Crystal & Symmetry & Theory & Average volume per atom [A^3/atom] & observed \\
\hline
rhombohedral FeCo & #166 & rMS-RPBEl & 11.3 & FeCo (Pm-3m): volume 11.66 Å³/atom (diffraction) \\
hexagonal MgHfTe$_{2}$ & #194 & optB88-vdW & 25.6 & - \\